chalcopyrite-type ZnGeP2 (-1.5% (001) biaxial strain, out-of-plane dimension fixed) was studied in DFT (PBEsol), where its theoretical band gap equals 1.04 eV. When unstrained ZnGeP2 (I-42d) is measured, the band gap is 2.0 eV (single crystal, absorption edge and electroreflectance).
A15 V3Ir (space group Pm-3n) (uniaxially strained by +3% along [001]) was studied in hybrid DFT (HSE06), where its theoretical band gap equals 0.00 eV. Measurements on unstrained V3Ir (A15, Pm-3n) find a band gap of 0 eV (a metal, no gap).
Within HSE12, Cu3 Ta1 (space group Pm-3m) (using the VCu3 cell parameters) is found to have a theoretical band gap of 0.00 eV.
Al1 Mg1 O4 Sc1 (space group R3m) was studied in HSE12s, where its theoretical band gap equals 6.47 eV.
Mg1 Se1 Te4 Zn4 (space group Imm2) (uniaxially strained by -2.4% along [001]) was studied in M06-SX, where its theoretical band gap equals 2.38 eV.
Ag3 Cs2 H5 (space group C2/m) was studied in DD-r2SCANH, where its theoretical band gap equals 2.61 eV.
Within PBEsol+DMFT, Co2 Cu1 Ti3 (space group P4/mmm) is found to have a theoretical band gap of 0.00 eV.
Within DFT (PBEsol), As1 Cd4 P7 (space group P2) is found to have a theoretical band gap of 0.64 eV.